Calculated properties

With DFT-r2SCAN, we obtain for MgCuO2 (space group P-6m2, no. 187) (+1% biaxial strain in the (0001) plane) a lattice constant a of 3.540 Å, a lattice constant c of 4.042 Å, a density of 4.536 g/cm³ and a strain normal to the (0001) plane of -0.671 %. With r2SCAN+rVV10, we obtain for a sheet of VWSe4 (on the lattice of NbWSe4) a density of states within about 0.2 eV of the Fermi level of 0.512 states/eV per atom. Calculations on Rb2Ca2AsSb (space group P4mm, no. 99) (+1.5% biaxial strain in the (001) plane) with DFT-PBEsol yield a lowest optical phonon at the zone centre (negative if imaginary) of 38.67 cm⁻¹. Calculations on BaBrI (space group F-43m, no. 216) (at 2 GPa) with DFT-r2SCAN yield a volume of 41 Å³ per atom. Calculations on In3Al3N2As4 (space group P3m1, no. 156) (at 1 GPa) with DFT-PBEsol yield a volume of 21 Å³ per atom. With MACE-MPA-0 (machine-learned potential), we obtain for Sc2InAl2N5 (space group R-3m, no. 166) (-1% uniaxial strain along [0001]) a volume of 11 Å³ per atom. With PBE+D3(BJ), we obtain for Cs2HgGeCl6 (space group Amm2, no. 38) a density of states within about 0.2 eV of the Fermi level of 0.039 states/eV per atom. Calculations on In2Ga3Sb5 (space group R3m, no. 160) (+2% biaxial strain in the (0001) plane, other dimensions held) with WC yield a theoretical band gap of 0.0 eV. In the lab, unstrained Ga0.6In0.4Sb (alloy, F-43m) shows a band gap of 0.4 eV (polycrystal, 300 K, electrical and optical). Calculations on Cs2KCo3F9 (space group P6_3/mmc, no. 194) with DFT-r2SCAN yield a net moment of 0.6 μB per atom. Calculations on NaNCO (space group R3m, no. 160) (+2.4% uniaxial strain along [0001]) with DFT (LDA) yield a static permittivity of 4. Calculations on In5P4As (space group R3m, no. 160) (+4.5% shear strain between [0001] and [1-100]) with LAK yield a mean electron mass of 0.08 electron masses. With DFT-r2SCAN, we obtain for Pb3Ge (space group C2/m, no. 12) (on the lattice of Sn3Ge) a density of states within about 0.2 eV of the Fermi level of 0.503 states/eV per atom. With SevenNet-l3i5 (machine-learned potential), we obtain for tetrataenite (NiFe) (+2% biaxial strain in the (001) plane, other dimensions held) (remark: without LO-TO splitting) a top optical phonon of 215 cm⁻¹. Calculations on Fe3Mn (space group R-3m, no. 166) with MACE-MPA-0 (machine-learned potential) yield a shear modulus (Hill average) of 77.17 GPa, a Young's modulus (Hill average) of 192.8 GPa, an elastic constant C11 of 258.5 GPa, an elastic constant C12 of 65.42 GPa, an elastic constant C13 of 47.23 GPa and an elastic constant C33 of 318.8 GPa. Calculations on In4PAsSb2 (space group R3m, no. 160) with SevenNet-0 (machine-learned potential) yield a shear modulus (Hill average) of 12.38 GPa, a Young's modulus (Hill average) of 33.59 GPa, an elastic constant C11 of 54.64 GPa, an elastic constant C12 of 29.63 GPa, an elastic constant C13 of 29.88 GPa and an elastic constant C33 of 62.85 GPa. Calculations on Li4SnO4 (space group I4/m) with PET-OMAD-S (machine-learned potential) (remark: without LO-TO splitting) yield a top optical phonon of 619 cm⁻¹. With DFT-PBE, we obtain for ZnHgSeTe (space group Pmm2) (+0.5% biaxial strain in the (100) plane) a lattice constant a of 4.336 Å, a lattice constant b of 4.428 Å, a lattice constant c of 6.278 Å, a density of 6.509 g/cm³, a mean distance to the nearest neighbour of 2.625 Å and a shortest distance from Se to its first shell of neighbours of 2.544 Å. Calculations on CaTiO2Te (space group P3m1, no. 156) with MACE-MPA-0 (machine-learned potential) yield a volume of 17 Å³ per atom. With DFT-PBEsol, we obtain for Sc5AlN6 (space group C2/m, no. 12) a bulk modulus of 217 GPa. With DFT (LDA), we obtain for Zr3Sc (space group Pm-3m) a density of states at the Fermi level of 1.433 states/eV per atom. Calculations on Li2Sn (space group Fm-3m, no. 225) with optB86b-vdW yield a volume of 23 Å³ per atom. With RPBE, we obtain for MgZnTe2 (space group P3m1, no. 156) (+1.5% biaxial strain in the (11-20) plane) a volume of 34 Å³ per atom. With TASK, we obtain for InGa2AlAs4 (space group Cm, no. 8) (+0.75% uniaxial strain along [001]) a mean electron mass of 0.11 electron masses. With DFT-PBE, we obtain for cubic perovskite strontium stannate (-2% uniaxial strain along [111]) a lattice constant a of 4.100 Å, a density of 6.133 g/cm³, a mean distance to the nearest neighbour of 2.215 Å, a shortest distance from Sr to its first shell of neighbours of 2.874 Å, a longest distance from Sr to its first shell of neighbours of 2.923 Å and a mean transverse strain of 0.534 %. In experiments on unstrained SrSnO3 (orthorhombic, Pnma), the density is 6.56 g/cm³ (powder, X-ray density). Calculations on HfZr2TiSe8 (space group P-42m, no. 111) with WC yield a lowest optical phonon at the zone centre (negative if imaginary) of -57.32 cm⁻¹. Calculations on Sn5S3Se2 (space group R-3m, no. 166) with MACE-MPA-0 (machine-learned potential) yield an energy of formation of -0.4 eV per atom. Calculations on ScInN2 (space group P4/mmm, no. 123) with MS2 yield a theoretical band gap of 0.4 eV. With PBE+D3(BJ), we obtain for WSSe (space group Cm, no. 8) (-1.5% uniaxial strain along [010]) a longest distance from S to its first shell of neighbours of 2.409 Å and a mean transverse strain of 0.294 %. Calculations on TiSiO4 (titanium orthosilicate) (space group P-3m1, no. 164) with DFT-r2SCAN yield a volume of 20 Å³ per atom. With GW (G₀W₀@PBE), we obtain for wurtzite indium phosphide a theoretical smallest direct gap of 1.351 eV. Experiment gives InP (P63mc) a band gap of 1.42 eV (nanostructure, 300 K, photoluminescence). With DFT-r2SCAN, we obtain for AlBNP (space group Cm, no. 8) (+0.5% uniaxial strain along [001]) a density of states within about 0.2 eV of the Fermi level of 0.048 states/eV per atom, an energy relative to the unstrained cell of 0.225 meV/atom and a uniaxial stress, positive in tension of 1.185 GPa. Calculations on alpha-alumina (at 12 GPa) with DFT-PBEsol (remark: without LO-TO splitting) yield a top optical phonon of 790 cm⁻¹. Experimentally, Al2O3 (corundum, R-3c) at ambient pressure has a highest zone-centre phonon of 751 cm⁻¹ (ceramic, Raman backscattering).